Formula; Symmetry; System; Theory; V/N [Å3/atom]; lab value
tetragonal CaSnS2; P4/nmm, tetragonal; initial structure: P21/m; rMS-RPBEl; 24.8; -
B2 NiMn; Pm-3m; -1% uniaxial strain along [001]; MEAM (force field); 11.7; unstrained NiMn (Pm-3m): volume 13.23 Å³/atom (diffraction)
monoclinic Sn2H2Cl4; P21/c, monoclinic; -; rVV10; 24.5; -
tetragonal Y5SbBi4; I4/m, tetragonal; -; DFT (PBEsol); 30.0; -
monoclinic Hf2RuGe; P21/m, monoclinic; -; HSE06 hybrid DFT; 18.4; -
tetragonal Ta8N; P42/mnm, tetragonal; -; HSE06 hybrid DFT; 16.6; -
cubic IrSn2; Fm-3m, cubic; under biaxial strain of +1.6% in the (001) plane; BLYP; 24.2; unstrained IrSn2 (Fm-3m): volume 21.22 Å³/atom (diffraction)
rhombohedral W5Al2C3; R-3m, rhombohedral; under biaxial strain of -1.5% in the (11-20) plane; DFT (PBEsol); 12.4; -
monoclinic ordered SrS0.8Se0.2; C2/m, monoclinic; -; DFT (PBEsol); 27.3; -
BaBi2S4; Cmcm; -; r2SCAN meta-GGA; 27.6; -
monoclinic ZrTi2NiSi4; Pm, monoclinic; -; TPSS; 15.2; -
Zr3Ir2Cu; P4/mmm; -; SevenNet-0 (machine-learned potential); 18.0; -